## magnesium metasilicate (C2/m)
mBJ results
CBM effective mass: 0.44 m_e

## AlCu, thin film exposing the (100) face, ≈11-Å-thick layer
GGA-PBEsol results
a-axis length: 3.639 Å
unit-cell parameter b: 7.651 Å
avg. NN distance r_NN: 2.543 Å
thickness d from the bottommost to the topmost atom: 9.848 Å

## BiSb3S3Te3 (Cm), isolated sheet, 1L
LDA results
remark: doubtful
hole effective mass (harmonic mean over directions): 0.502 m_e

## Pd6ZnPb (P4/mmm)
r²SCAN results
density of states within about 0.4 eV of the Fermi energy: 0.766 states/eV per atom

## PdNi4 (C2/m), (100) surface plane, 3.6 Å thin film
GGA-PBEsol results
density of states within about 0.2 eV of the Fermi energy: 2.044 states/eV per atom
DOS spin polarization near E_F: -77.56 %
maximum local spin moment: 0.809 μ_B

## delta′-LiAl3 (Pm-3m), (111) surface plane, 20.9 Å thin film
PBE+D3(BJ) results
theoretical energy band gap: 0.00 eV

## ordered Cd0.2Mg0.8O (Cm)
GGA-PBE results
atomic volume: 13.1 Å³/atom

## cubic Laves phase ZrV2
GGA-PBEsol results
remark: doubtful
density of states within about 0.4 eV of the Fermi energy: 1.704 states/eV per atom

## NaAgN2O4 (Cm), C substituting for N (site 2 of 2), 25% C
rSCAN results
remark: doubtful
theoretical largest E_g near the Fermi energy: 1.152 eV

## SnGeSi2O8 (C2)
SevenNet-0+D3(BJ) (machine-learned potential) results
atomic volume: 14.8 Å³/atom

## HfO2, (100) film, about 10 Å thick
r²SCAN results
E_vac − E_VBM: 7.35 eV

## La3YAl4O12 (Im-3m)
GGA-PBE results
CBM effective mass: 0.53 m_e

## ordered CdS0.6Te0.4 (I-4m2), (100) surface plane, 6.6 Å thin film
GGA-PBE results
surface energy γ: 0.29 J/m2

## Ge2PBr, isolated sheet
HSE06@PBE results
E_vac − E_VBM: 5.74 eV

## PdNiGeSi (Pmn21), (010) surface, 10.9 Å film
GGA-PBEsol results
avg. NN distance r_NN: 2.372 Å
slab thickness between the outermost nuclei: 9.905 Å
minimum distance between any two atoms: 2.350 Å

## β-indium monoselenide (P63/mmc), isolated sheet, 1L
LDA results
electron affinity χ: 4.46 eV
experiment: InSe (layered, R3m): electron affinity 4.45 eV (few layers)

## ordered TiSi0.5Ge0.5 (P-6m2), (010) surface plane, 3.5 Å thin film
optB88-vdW results
remark: doubtful
density of states within about 0.2 eV of the Fermi energy: 0.452 states/eV per atom

## In2AlP2As (P3m1), Si atom occupying an As lattice site, 1 out of 4
HSE06 results
remark: doubtful
theoretical largest E_g near the Fermi energy: 1.073 eV
total magnetization of the cell: 0.000 μ_B
maximum local spin moment: 0.000 μ_B

## CuAu-ordered Al0.5In0.5As, Ga atom occupying an In lattice site, 1 out of 8
GGA-PBEsol results
a-axis length: 4.137 Å
lattice parameter c: 5.847 Å
average distance from the dopant site to its 4 nearest neighbors: 2.469 Å
change in cell volume per atom: -1.324 %

## InBP2 (R3m), neutral P-on-In antisite, 28 atoms/cell
GGA-PBEsol results
average outward displacement of the defect's nearest neighbors: -0.047 Å
max. displacement of host atoms: 0.168 Å

## In4TeSeS2 (Cm)
PBE+D3(BJ) results
hole effective mass (harmonic mean over directions): 0.193 m_e

## wurtzite MgSe (P63mc), (11-20) surface, 4.2 Å film
r2SCAN+D3(BJ) results
E_vac − E_VBM: 6.68 eV

## ordered ZrTe1.5Se0.5, isolated sheet
PW91 results
density of states within about 0.4 eV of the Fermi energy: 0.256 states/eV per atom

## In3Al3Sb3PAs2 (Cm)
MACE-MPA-0+D3(BJ) (machine-learned potential) results
formation enthalpy: -0.16 eV per atom